DFT results

NaLiCa₂Tl₂Sn₂ (P4̄m2, #115)
functional: DFT (r2SCAN)
volume: 26.5 Å³/atom

SrCa₂Ga₂ (P4/mbm, #127)
functional: DFT (PBEsol)
volume: 29.0 Å³/atom

MoCu2Ru2Ni3 (Pmm2)
functional: r2SCAN+rVV10
volume: 12.2 Å³/atom

Ti₂Pt₆Cu₃Ag (Cm, #8)
functional: PET-OMAD-S (machine-learned potential)
volume: 14.2 Å³/atom

Ba4Cu4TeSSe4 (P-1)
functional: hybrid DFT (HSE06)
volume: 26.3 Å³/atom

CdAs₂ (P2₁/c, #14)
functional: PET-MAD-S 1.6 (machine-learned potential)
volume: 27.5 Å³/atom

BaSr₂S₃ (C2/c, #15)
functional: GAM
volume: 30.2 Å³/atom

Cs₃Bi₃S₃Te₂Se (Cm, #8)
functional: hybrid DFT (HSE06)
volume: 34.6 Å³/atom

YSc₂WHf₃N₈ (C2/m, #12)
functional: DFT (r2SCAN)
volume: 12.3 Å³/atom

CeCoGe (P4/nmm, #129)
functional: DFT (PBEsol)
volume: 18.4 Å³/atom
experiment: volume 19.90 Å³/atom (diffraction)

CoPt₂ (Cmcm, #63)
functional: MEAM (force field)
volume: 14.1 Å³/atom

Rb₂UO₄ (I4/mmm, #139)
functional: DFT (r2SCAN)
volume: 18.9 Å³/atom